Calculated properties

With LDA, we obtain for CSi3 (space group P-4m2) a volume of 14.3 Å³ per atom.
With PBEsol, we obtain for Ga3PAsSb (space group Cm) a volume of 23.5 Å³ per atom.
With PBE, we obtain for Hg4ZnS5 (space group R3m) a volume of 25.5 Å³ per atom.
Calculations on zinc blende InSb with RPBE+D3 yield a volume of 36.1 Å³ per atom. Experimentally, it has a volume of 33.98 Å³/atom (diffraction).